Simulation summary

| crystal | space group | system | theory | result | measured |
|---|---|---|---|---|---|
| K4MgS3 | C2/m | - | r2SCAN+rVV10 | calculated band gap 2.47 eV | - |
| WMo2C3 | R32 | dilute Cu solute | r²SCAN | heat of solution of Cu 3.93 eV; heat of solution of Cu at saturation 3.93 eV; change of volume by one atom of Cu -1.0 Å³; excess of the heat at saturation over that from the element 0.00 eV | - |
| CaBePH | #156 | - | HSE06 | formation energy -0.85 eV/atom | - |
| lutetium bismuth oxide (LuBi₃O₆) | #121 | element: O, temperature: 1200, vacancies: 2 | PET-MAD corrected by r2SCAN, by classical dynamics | log10 of O's tracer diffusion coefficient (or its upper limit) at 1200 K with 2% of its sites empty, in dynamics under a potential corrected by DFT -5.96 cm²/s; log ionic conductivity of O (or its upper limit) at 1200 K with 2% of its sites empty -0.53 log₁₀ of S/cm | - |
| Sb2S3 | R-3m | - | HSE06+D3 | volume 23.0 Å³/atom | Sb2S3 (Pnma): volume = 24.25 Å³/atom (diffraction) |
| CsSn2Ge3 | C2/m | - | r²SCAN | volume 28.4 Å³/atom | - |
| intermetallic CrCoPt₆ | #225 | - | r²SCAN | volume 14.7 Å³/atom | - |
| Ni3Ti-type HfPd₃ | - | (0001) slab | learned potential, on a structure that it relaxed and DFT didn't | adsorption energy of H by a learned potential, on a structure that it relaxed and DFT didn't -0.64 eV; adsorption energy of CO by a learned potential, on a structure that it relaxed and DFT didn't -0.90 eV; adsorption energy of H less that of CO by a learned potential, on a structure that it relaxed and DFT didn't 0.25 eV | - |
| NaBa₃PS₃Br₄ | #173 | - | r2SCAN+rVV10 | shear modulus 4 GPa; Young's modulus 12 GPa | - |
| gallium aluminum oxide (GaAl₃O₆) | #206 | - | r²SCAN | calculated band gap 5.12 eV | GaAl3O6 (alloy, R-3c): band gap = 7.88 eV (film, XPS energy-loss onset) |
| cesium protactinium oxide (CsPaO₃) | #194 | - | r²SCAN | shear modulus 38 GPa; Young's modulus 102 GPa | - |
| AgCuBeSiTe₄ | #7 | - | HSE06+D3 | volume 25.2 Å³/atom | - |
| iron copper silicide (Fe₇Cu₄Si₃) | #65 | - | r²SCAN | density 7.60 g/cm³; cohesive energy 4.58 eV/atom; states at Fermi level 0.35 per eV per atom | - |
| molybdenum nickel silicide (MoNi₆Si) | #225 | - | r²SCAN | shear modulus 99 GPa; Young's modulus 261 GPa | - |
| α-Ta2C | P-3m1 | - | r²SCAN | volume 13.8 Å³/atom | volume = 13.77 Å³/atom (293 K, diffraction) |
| B₄As₃S₄ | #147 | (0001) slab | r2SCAN+rVV10 | surface energy 0.13 J/m2 | - |